NaMg2InSe4 (Ama2) was studied in PBEsol, where its D_calc equals 3.716 g/cm3, its average nearest-neighbour interatomic distance equals 2.581 angstrom, its lattice parameter along the a axis equals 8.555 angstrom, its cell length b equals 8.556 angstrom and its c lattice constant equals 12.27 angstrom.

Within PBEsol, Rb2CdSiTe4 (I-42m) is found to have a volume per atom of 33.9 Å³ per atom.

Within vdW-DF-cx, AgCuIn2Te4 (I-42m) is found to have a calculated band gap Eg of 0.00 eV.

UAu2Si2 (I4/mmm) was studied in HSE06, where its density of electronic states g(E) within roughly 0.4 eV on either side of the Fermi level equals 0.235 states/eV per atom and its maximum local spin moment equals 2.716 μ_B. In experiments on it, the ordered moment is 0.9 μB (for U, give or take 0.1, in an up-up-down pattern of equal moments, at 2 K, by neutron diffraction and magnetisation, on a single crystal).

PdNi2CuIn6 (Pm) was studied in r2SCAN, where its density of electronic states g(E) within roughly 0.2 eV on either side of the Fermi level equals 0.244 states/eV per atom.

InAlBSb3 (P1) (Cm ordering, 71% unlike pairs) was studied in PBEsol, where its volume per atom equals 26.5 Å³ per atom.

Within SCAN+rVV10, CsGeS3 (P-1) (same cell size and shape as CsSnS3) is found to have a calculated smallest direct gap of 1.740 eV.

Within PET-MAD-S 1.6 (machine-learned potential), Pd5Ag2Bi (I4/mmm) (remark: without LO-TO splitting) is found to have a top zone-centre optical mode of 181 cm⁻¹.